Computed values

Calculations on gamma′-NiFe3N (at a pressure of 1.5 GPa) with PBEsol yield a mean atomic volume of 10 Å³/atom. With MACE-MPA-0 (machine-learned potential), we obtain for NbBiBa2O6 [Amm2, no. 38] (at a pressure of 2.5 GPa) a mean atomic volume of 17 Å³/atom. Calculations on GaAlNP [P3m1] with PBE yield a mean atomic volume of 16 Å³/atom. With PBE, we obtain for B2 CdSr (remark: doubtful) a mean atomic volume of 34 Å³/atom. In experiments on CdSr (Pm-3m), the volume is 32.07 Å³/atom (diffraction). With LDA, we obtain for Au [Fm-3m, no. 225] (+0.8% (001) biaxial strain) a mean atomic volume of 17 Å³/atom. When unstrained Au (Fm-3m) is measured, the volume is 16.88 Å³/atom (293 K, diffraction). Calculations on AlInPSb [P3m1, no. 156] with PBEsol yield a mean atomic volume of 27 Å³/atom. With revPBE, we obtain for NbTa [Cmmm, no. 65] a mean atomic volume of 18 Å³/atom. With PET-OMat-S (machine-learned potential), we obtain for Zn3As2 [P42/nmc, no. 137] a mean atomic volume of 21 Å³/atom. As measured, it has a volume of 20.33 Å³/atom (diffraction). Calculations on BaZrNi10 [P6/mmm] (+1% biaxial strain in the (0001) plane) with PBE yield a mean atomic volume of 14 Å³/atom. Calculations on Ni3Fe2Mn [P4/mmm, no. 123] with MEAM (force field) yield a mean atomic volume of 12 Å³/atom. With optB88-vdW, we obtain for ZrMg2GeN4 [Cm, no. 8] a mean atomic volume of 16 Å³/atom. With PET-OMat-S (machine-learned potential), we obtain for Al2NiCu2Ag3 [Amm2, no. 38] a mean atomic volume of 15 Å³/atom. With LDA, we obtain for SnCuAg2 [P3m1, no. 156] (at a pressure of 7.5 GPa) a mean atomic volume of 16 Å³/atom. Calculations on half-Heusler PtYSb with revTPSS yield a mean atomic volume of 23 Å³/atom. Measurements on it find a volume of 23.05 Å³/atom (diffraction). With MACE-MPA-0 (machine-learned potential), we obtain for Ti3Zr2N5 [R-3m, no. 166] a mean atomic volume of 11 Å³/atom. Calculations on Se [Pm-3m, no. 221] with PBEsol yield a mean atomic volume of 22 Å³/atom. Measurements on Se (P21/c) find a volume of 29.81 Å³/atom (299 K, diffraction). Calculations on CoMnS [P4/nmm, no. 129] with PBEsol yield a mean atomic volume of 13 Å³/atom. With SevenNet-0 (machine-learned potential), we obtain for Pb5S3Te2 [I4/mmm, no. 139] a mean atomic volume of 30 Å³/atom. Calculations on Al4SbAs3 [P-43m] (+0.75% biaxial strain in the (001) plane) with LDA+SOC yield a mean atomic volume of 24 Å³/atom. With PET-OMat-S (machine-learned potential), we obtain for TiRuNiAl [P4mm] a mean atomic volume of 14 Å³/atom. Calculations on Zn5Se4Te [I-4m2, no. 119] with LDA yield a mean atomic volume of 23 Å³/atom. With GFN1-xTB (tight binding), we obtain for 2H-WSe2 [P63/mmc, no. 194] (-1% (0001) biaxial strain) a mean atomic volume of 19 Å³/atom. As measured, unstrained WSe2 (P63/mmc) has a volume of 20.26 Å³/atom (diffraction). With SevenNet-0 (machine-learned potential), we obtain for CuAu-ordered GaInP2 [P-4m2, no. 115] a mean atomic volume of 23 Å³/atom. Calculations on Ni [Fm-3m, no. 225] with MEAM (force field) yield a mean atomic volume of 11 Å³/atom. Experiment gives it a volume of 10.94 Å³/atom (diffraction).